monoclinic ordered Hf₀.₅Zr₀.₅S₂ (space group P2/m), +2% biaxial strain in the (100) plane | WC (remark: doubtful) | mean electron mass: 0.63 electron masses
monoclinic carbon dioxide (space group C2) | DFT (PBEsol) | shortest distance from C to another atom: 1.374 Å
Ca2FeO3Cl, sheet, -1% biaxial strain in its plane | DFT (PBE) | work function: 4.8 eV
tetragonal ordered Ga₀.₅Al₀.₅P (space group P4̄m2) | DFT-LDA | lattice constant a: 3.834 Å | lattice constant c: 5.419 Å | density: 3.307 g/cm³ | mean distance to the nearest neighbour: 2.346 Å
Ti3Co3Ge2Si (space group P-6), -1.5% biaxial strain in the (10-10) plane | PET-OMat-S (machine-learned potential) | volume: 13 Å³ per atom
Mn2NiZnAl4 (space group Pmmm), -4.5% biaxial strain in the (001) plane | SevenNet-0 (machine-learned potential) | energy relative to the unstrained cell: 27.35 meV/atom | mean in-plane stress, positive in tension: -8.536 GPa
tetragonal CoCuAl₃ (space group I4mm) | DFT (PBEsol) | density: 5.231 g/cm³ | mean distance to the nearest neighbour: 2.492 Å | lattice constant a: 2.839 Å | lattice constant c: 16.02 Å | mean distance from the Co site to its 13 nearest neighbours: 2.608 Å
Lu2Ni3Si5 (space group Ibam), +1% uniaxial strain along [010] | DFT (PBE) | volume: 15 Å³ per atom
Ca2CuO2Cl2 (space group I4/mmm), -1% biaxial strain in the (001) plane | DFT-LDA (remark: doubtful) | mean in-plane stress, positive in tension: -2.635 GPa
tetragonal V₂CB (space group P4/mmm) | RPBE | density of states within about 0.2 eV of the Fermi level: 0.458 states/eV per atom | mean Fermi velocity: 3.729 10⁵ m/s
hexagonal lanthanum lutetium oxide (space group P6₃/mmc), at 4 GPa | PBEsol+D3 | volume: 15 Å³ per atom
triclinic potassium orthostannate (space group P1̄), -1.5% biaxial strain in the (001) plane | DFT (PBEsol) | volume: 20 Å³ per atom [experimental value: unstrained K4SnO4 (P-1): volume = 19.83 Å³/atom (diffraction)]
rutile VO2 (space group P42/mnm), -1.5% uniaxial strain along [001] | DFT (PBEsol) | lattice constant a: 4.559 Å | lattice constant c: 2.765 Å | density: 4.794 g/cm³ | mean distance to the nearest neighbour: 1.900 Å | shortest distance from O to its first shell of neighbours: 1.900 Å | longest distance from O to its first shell of neighbours: 1.920 Å [experimental value: unstrained VO2 (rutile R, P42/mnm): a = 4.55, c = 2.86 Å (high-temperature phase); unstrained VO2 (tetragonal, P42/mnm): density = 4.65 g/cm³ (theoretical density)]
hexagonal MnMo₃P₄ (space group P6̄m2), at 7.5 GPa | revPBE | net moment: 0.0 μB per atom
rhombohedral MgGeSb₂ (space group R3m) | r2SCAN meta-GGA | calculated band gap: 0.0 eV
monoclinic ordered Cd₀.₅Zn₀.₅WO₄ (space group P2) | DFT (PBE) (remark: doubtful) | hole mass (harmonic mean over directions): 1.111 m_e
monoclinic Cs₂Bi₂Cr₂O₇ (space group C2/m) | r2SCAN meta-GGA | net moment: 0.0 μB per atom
Pt3Cd3Ge2 (space group Pmm2), on the lattice of Pt3Cd3In2 | DFT (PBE) (remark: doubtful) | density of states within about 0.2 eV of the Fermi level: 0.479 states/eV per atom
rhombohedral Co₃NiSi₄ (space group R3), +3% biaxial strain in the (0001) plane, other dimensions held | DFT (PBE) (remark: doubtful) | energy relative to the unstrained cell: 27.67 meV/atom
HfPtSi2 (space group Pmn21), -2.4% biaxial strain in the (001) plane | DFT (PBE) | lattice constant a: 4.005 Å | lattice constant b: 5.632 Å | lattice constant c: 5.451 Å | density: 11.61 g/cm³ | mean distance to the nearest neighbour: 2.550 Å | shortest distance from Pt to its first shell of neighbours: 2.488 Å
hexagonal B₂NP (space group P6̄m2) | rev-vdW-DF2 | energy of formation: 0.1 eV per atom
trigonal Mn₃HgSTe₃ (space group P3m1), on the lattice of Mg3HgSTe3 | DFT (PBEsol) | net moment: 1.9 μB per atom
LiH2N (space group I-4) | PBE+D3(BJ) (remark: without LO-TO splitting) | top optical phonon: 3424 cm⁻¹ [experimental value: highest zone-centre phonon = 3324 cm⁻¹ (tetragonal lithium amide, powder, Raman microscopy)]
pyrochlore La2Ti2O7 (space group Fd-3m), +0.5% uniaxial strain along [110] | CHGNet 0.3.0 (machine-learned potential) | energy relative to the unstrained cell: 0.171 meV/atom | uniaxial stress, positive in tension: 0.837 GPa
tetragonal Rb₂KVO₈ (space group I4̄2m) | r2SCAN meta-GGA | mean electron mass: 4.22 electron masses
orthorhombic Hf₂CoNi₃Si₄ (space group C222), -1% uniaxial strain along [100] | MACE-MPA-0 (machine-learned potential) | volume: 14 Å³ per atom
PtNiSi2 (space group P21/m), Pm order with 50% unlike pairs | DFT (PBE) | volume: 14 Å³ per atom
monoclinic B₆N₅P (space group Cm), +1% biaxial strain in the (010) plane | r2SCAN meta-GGA | lattice constant a: 10.09 Å | lattice constant b: 2.650 Å | lattice constant c: 6.484 Å | density: 3.308 g/cm³ | mean distance to the nearest neighbour: 1.609 Å | shortest distance from P to its first shell of neighbours: 1.797 Å
orthorhombic ordered In₀.₇₅Ga₀.₂₅P₀.₂₅As₀.₇₅ (space group Pmm2) | r2SCAN meta-GGA | volume: 26 Å³ per atom
vacancy-ordered double perovskite cesium hexachloroplumbate(IV), at 1.5 GPa | DFT (PBE) | lowest optical phonon at the zone centre (negative if imaginary): 49.74 cm⁻¹ | birefringence (extraordinary less ordinary index): 0.000
orthorhombic HfWO₅ (space group Pmm2), +2% biaxial strain in the (001) plane | MACE-MPA-0 (machine-learned potential) | volume: 15 Å³ per atom
GaAs (space group P63/mmc) | DFT-LDA | bulk modulus: 84 GPa [experimental value: GaAs (F-43m): bulk modulus = 74.8 GPa (single crystal, 300 K, from single-crystal elastic constants)]